Crystal & Symmetry & System & Theory & Remark & Result & observed \\
\hline
CoAl & P213 & - & PET-OMAD-S (machine-learned potential) & - & Voigt–Reuss–Hill shear modulus 77.20 GPa; modulus of elasticity (Hill average) 201.6 GPa; elastic constant C$_{11}$ 294.5 GPa; elastic constant C$_{12}$ 111.7 GPa; elastic constant C$_{44}$ 68.95 GPa; Hill-averaged Poisson ratio 0.305 & CoAl (B2, Pm-3m): Young's modulus = 300 GPa (250 K) \\
InGa2Al3Sb6 & Pm & - & MACE-MPA-0 (machine-learned potential) & - & Voigt–Reuss–Hill shear modulus 23.70 GPa; modulus of elasticity (Hill average) 61.21 GPa; Hill-averaged Poisson ratio 0.292; estimated Vickers hardness (empirical correlation) 3.578 GPa; longitudinal wave velocity of the polycrystalline aggregate 4.103 km s⁻¹; polycrystalline shear wave velocity 2.226 km s⁻¹ & - \\
Ga$_{2}$PAs & P3m1 & on the lattice of In2PAs & LDA & doubtful & Voigt–Reuss–Hill shear modulus 34.07 GPa; modulus of elasticity (Hill average) 67.70 GPa; elastic constant C$_{11}$ 69.72 GPa; elastic constant C$_{12}$ 1.47 GPa; elastic constant C$_{13}$ -4.68 GPa; elastic constant C$_{33}$ 76.84 GPa & - \\
Ag3Bi2PSe6 & P-3m1 & - & PET-MAD-S 1.6 (machine-learned potential) & - & Voigt–Reuss–Hill shear modulus 21.61 GPa; modulus of elasticity (Hill average) 58.00 GPa; elastic constant C$_{11}$ 99.26 GPa; elastic constant C$_{12}$ 44.52 GPa; elastic constant C$_{13}$ 47.53 GPa; elastic constant C$_{33}$ 77.32 GPa & - \\
Ga$_{3}$As$_{2}$Sb & I$\bar{4}$m2 & - & PET-OMAD-S+D3(BJ) (machine-learned potential) & - & Voigt–Reuss–Hill shear modulus 34.47 GPa; modulus of elasticity (Hill average) 87.65 GPa; elastic constant C$_{11}$ 115.2 GPa; elastic constant C$_{12}$ 25.66 GPa; elastic constant C$_{13}$ 49.67 GPa; elastic constant C$_{33}$ 94.61 GPa & - \\
In$_{3}$P$_{2}$As & Imm2 & - & MACE-MPA-0 (machine-learned potential) & - & Voigt–Reuss–Hill shear modulus 26.14 GPa; modulus of elasticity (Hill average) 69.02 GPa; Hill-averaged Poisson ratio 0.320; estimated Vickers hardness (empirical correlation) 3.948 GPa; longitudinal wave velocity of the polycrystalline aggregate 4.521 km s⁻¹; polycrystalline shear wave velocity 2.326 km s⁻¹ & - \\
Ni$_{2}$Pt$_{3}$PdSi$_{3}$ & Amm2 & - & MACE-MPA-0 (machine-learned potential) & - & Voigt–Reuss–Hill shear modulus 33.96 GPa; modulus of elasticity (Hill average) 95.11 GPa; Hill-averaged Poisson ratio 0.400; longitudinal wave velocity of the polycrystalline aggregate 4.137 km s⁻¹; polycrystalline shear wave velocity 1.687 km s⁻¹; Debye temperature from elastic constants 237.0 K & - \\
TaP & I41md & - & PET-MAD-S 1.6 (machine-learned potential) & - & Voigt–Reuss–Hill shear modulus 97.94 GPa; modulus of elasticity (Hill average) 246.4 GPa; elastic constant C$_{11}$ 298.8 GPa; elastic constant C$_{12}$ 130.2 GPa; elastic constant C$_{13}$ 110.3 GPa; elastic constant C$_{33}$ 239.7 GPa & - \\
La$_{2}$BiFeO$_{6}$ & P$\bar{6}$m2 & - & MACE-MPA-0 (machine-learned potential) & - & Voigt–Reuss–Hill shear modulus 39.63 GPa; modulus of elasticity (Hill average) 107.2 GPa; elastic constant C$_{11}$ 175.4 GPa; elastic constant C$_{12}$ 114.8 GPa; elastic constant C$_{13}$ 88.71 GPa; elastic constant C$_{33}$ 158.7 GPa & - \\
Cs$_{2}$Sn$_{2}$Br$_{3}$I$_{3}$ & Pmmm & - & MACE-MPA-0+D3(BJ) (machine-learned potential) & - & Voigt–Reuss–Hill shear modulus 9.25 GPa; modulus of elasticity (Hill average) 23.97 GPa; Hill-averaged Poisson ratio 0.296; longitudinal wave velocity of the polycrystalline aggregate 2.721 km s⁻¹; polycrystalline shear wave velocity 1.464 km s⁻¹; Debye temperature from elastic constants 138.6 K & - \\
wurtzite cadmium telluride & - & - & PBE & - & Voigt–Reuss–Hill shear modulus 12.92 GPa; modulus of elasticity (Hill average) 34.50 GPa; elastic constant C$_{11}$ 53.12 GPa; elastic constant C$_{12}$ 28.26 GPa; elastic constant C$_{13}$ 22.42 GPa & CdTe (F-43m): shear modulus = 13.9 GPa (polycrystal), Young's modulus = 38.4 GPa \\
Sn$_{3}$GeS$_{2}$Se$_{6}$ & P$\bar{3}$m1 & - & PET-OMat-S+D3(BJ) (machine-learned potential) & - & Voigt–Reuss–Hill shear modulus 14.19 GPa; modulus of elasticity (Hill average) 36.53 GPa; elastic constant C$_{11}$ 99.26 GPa; elastic constant C$_{12}$ 33.25 GPa; elastic constant C$_{13}$ 19.68 GPa; elastic constant C$_{33}$ 17.27 GPa & - \\
BeHg$_{2}$Zn$_{2}$O$_{5}$ & C2/m & - & MACE-MPA-0 (machine-learned potential) & - & Voigt–Reuss–Hill shear modulus 26.68 GPa; modulus of elasticity (Hill average) 70.40 GPa & - \\
Mg3ZnO4 & Pm-3m & - & SevenNet-0 (machine-learned potential) & - & Voigt–Reuss–Hill shear modulus 81.50 GPa; modulus of elasticity (Hill average) 206.8 GPa; elastic constant C$_{11}$ 234.8 GPa; elastic constant C$_{12}$ 106.4 GPa; elastic constant C$_{44}$ 95.60 GPa; Hill-averaged Poisson ratio 0.269 & - \\
Ga$_{3}$Al$_{2}$As$_{4}$P & R3m & - & GFN1-xTB (tight binding) & - & Voigt–Reuss–Hill shear modulus 30.32 GPa; modulus of elasticity (Hill average) 77.97 GPa; elastic constant C$_{11}$ 105.8 GPa; elastic constant C$_{12}$ 40.84 GPa; elastic constant C$_{13}$ 35.06 GPa; elastic constant C$_{33}$ 112.5 GPa & - \\
MgZn3Se2Te2 & P3m1 & - & PET-OMat-S (machine-learned potential) & - & Voigt–Reuss–Hill shear modulus 19.32 GPa; modulus of elasticity (Hill average) 50.61 GPa; elastic constant C$_{11}$ 71.81 GPa; elastic constant C$_{12}$ 33.13 GPa; elastic constant C$_{13}$ 25.34 GPa; elastic constant C$_{33}$ 87.98 GPa & - \\
SnSi$_{7}$C$_{8}$ & R3m & - & PET-OMat-S+D3(BJ) (machine-learned potential) & - & Voigt–Reuss–Hill shear modulus 165.9 GPa; modulus of elasticity (Hill average) 390.0 GPa; elastic constant C$_{11}$ 434.2 GPa; elastic constant C$_{12}$ 99.35 GPa; elastic constant C$_{13}$ 55.18 GPa; elastic constant C$_{33}$ 516.6 GPa & - \\
Ba2SrTi3O9 & P-3m1 & - & rigid-ion Morse (force field) & - & Voigt–Reuss–Hill shear modulus 89.53 GPa; modulus of elasticity (Hill average) 227.3 GPa; elastic constant C$_{11}$ 311.1 GPa; elastic constant C$_{12}$ 104.0 GPa; elastic constant C$_{13}$ 78.63 GPa; elastic constant C$_{33}$ 334.9 GPa & - \\
ZrSiC$_{2}$ & P3m1 & - & PET-MAD-S 1.6 (machine-learned potential) & doubtful: the cell is unstable against strain in DFT & Voigt–Reuss–Hill shear modulus 82.19 GPa; modulus of elasticity (Hill average) 211.4 GPa; elastic constant C$_{11}$ 298.2 GPa; elastic constant C$_{12}$ 88.05 GPa; elastic constant C$_{13}$ 88.29 GPa; elastic constant C$_{33}$ 362.2 GPa & - \\
Bi$_{3}$SbSe$_{6}$ & R3m & - & LDA & - & Voigt–Reuss–Hill shear modulus 28.86 GPa; modulus of elasticity (Hill average) 71.85 GPa; elastic constant C$_{11}$ 99.39 GPa; elastic constant C$_{12}$ 27.90 GPa; elastic constant C$_{13}$ 30.55 GPa; elastic constant C$_{33}$ 57.84 GPa & - \\
Mg$_{6}$S$_{2}$SeTe$_{3}$ & Cm & - & SevenNet-0 (machine-learned potential) & - & Voigt–Reuss–Hill shear modulus 14.20 GPa; modulus of elasticity (Hill average) 38.09 GPa & - \\
Li$_{2}$BiNbO$_{6}$ & R3 & - & CHGNet 0.3.0 (machine-learned potential) & - & Voigt–Reuss–Hill shear modulus 53.28 GPa; modulus of elasticity (Hill average) 134.7 GPa; elastic constant C$_{11}$ 159.5 GPa; elastic constant C$_{12}$ 46.32 GPa; elastic constant C$_{13}$ 70.54 GPa; elastic constant C$_{33}$ 165.9 GPa & - \\
Ta$_{5}$Nb$_{5}$Si$_{6}$ & I$\bar{4}$ & - & MACE-MPA-0 (machine-learned potential) & - & Voigt–Reuss–Hill shear modulus 133.7 GPa; modulus of elasticity (Hill average) 342.2 GPa; elastic constant C$_{11}$ 460.3 GPa; elastic constant C$_{12}$ 140.0 GPa; elastic constant C$_{13}$ 187.0 GPa; elastic constant C$_{33}$ 381.3 GPa & - \\
InCu$_{3}$O$_{2}$ & Cmme & - & MACE-MPA-0 (machine-learned potential) & - & Voigt–Reuss–Hill shear modulus 7.37 GPa; modulus of elasticity (Hill average) 21.33 GPa; Hill-averaged Poisson ratio 0.448; longitudinal wave velocity of the polycrystalline aggregate 3.637 km s⁻¹; polycrystalline shear wave velocity 1.115 km s⁻¹; Debye temperature from elastic constants 150.8 K & - \\
rocksalt lutetium monosulfide & Fm$\bar{3}$m & - & SevenNet-l3i5 (machine-learned potential) & - & Voigt–Reuss–Hill shear modulus 29.74 GPa; modulus of elasticity (Hill average) 81.08 GPa; elastic constant C$_{11}$ 196.1 GPa; elastic constant C$_{12}$ 49.92 GPa; elastic constant C$_{44}$ 14.61 GPa; Hill-averaged Poisson ratio 0.363 & - \\
Zn$_{5}$SeTe$_{4}$ & C2/m & - & PET-OMAD-S (machine-learned potential) & - & Voigt–Reuss–Hill shear modulus 27.46 GPa; modulus of elasticity (Hill average) 71.37 GPa & - \\
CdHgZnTe3 & P3m1 & - & MACE-MPA-0 (machine-learned potential) & - & Voigt–Reuss–Hill shear modulus 14.29 GPa; modulus of elasticity (Hill average) 37.97 GPa; elastic constant C$_{11}$ 60.06 GPa; elastic constant C$_{12}$ 27.29 GPa; elastic constant C$_{13}$ 22.50 GPa; elastic constant C$_{33}$ 67.50 GPa & - \\
Al$_{5}$Sb$_{4}$Bi & I$\bar{4}$m2 & - & PET-OMAD-S (machine-learned potential) & - & Voigt–Reuss–Hill shear modulus 28.15 GPa; modulus of elasticity (Hill average) 70.99 GPa; elastic constant C$_{11}$ 92.39 GPa; elastic constant C$_{12}$ 19.55 GPa; elastic constant C$_{13}$ 36.84 GPa; elastic constant C$_{33}$ 74.54 GPa & - \\
face-centered cubic tungsten & - & - & GFN1-xTB (tight binding) & doubtful: the cell is unstable against strain in DFT & Voigt–Reuss–Hill shear modulus 23.58 GPa; modulus of elasticity (Hill average) 68.84 GPa; elastic constant C$_{11}$ 287.3 GPa; elastic constant C$_{12}$ 285.8 GPa; elastic constant C$_{44}$ 74.97 GPa; Hill-averaged Poisson ratio 0.460 & W (Im-3m): shear modulus = 160 GPa (isotropic-solid value), Young's modulus = 411 GPa (isotropic), Poisson's ratio = 0.28 (polycrystal, 295 K) \\
Hg$_{5}$S$_{4}$Se & R3m & - & PET-MAD-S 1.6 (machine-learned potential) & - & Voigt–Reuss–Hill shear modulus 12.52 GPa; modulus of elasticity (Hill average) 34.76 GPa; elastic constant C$_{11}$ 70.01 GPa; elastic constant C$_{12}$ 46.50 GPa; elastic constant C$_{13}$ 38.34 GPa; elastic constant C$_{33}$ 80.35 GPa & - \\
CdHg$_{2}$Zn$_{5}$Se$_{8}$ & Pm & - & Stillinger-Weber (force field) & - & Voigt–Reuss–Hill shear modulus 26.63 GPa; modulus of elasticity (Hill average) 70.03 GPa; Hill-averaged Poisson ratio 0.315; longitudinal wave velocity of the polycrystalline aggregate 3.980 km s⁻¹; polycrystalline shear wave velocity 2.069 km s⁻¹; Debye temperature from elastic constants 237.2 K & - \\
Ta2MoWSi8 & C222 & - & MACE-MPA-0 (machine-learned potential) & - & Voigt–Reuss–Hill shear modulus 157.5 GPa; modulus of elasticity (Hill average) 391.3 GPa; Hill-averaged Poisson ratio 0.243; longitudinal wave velocity of the polycrystalline aggregate 7.322 km s⁻¹; polycrystalline shear wave velocity 4.269 km s⁻¹; Debye temperature from elastic constants 586.7 K & - \\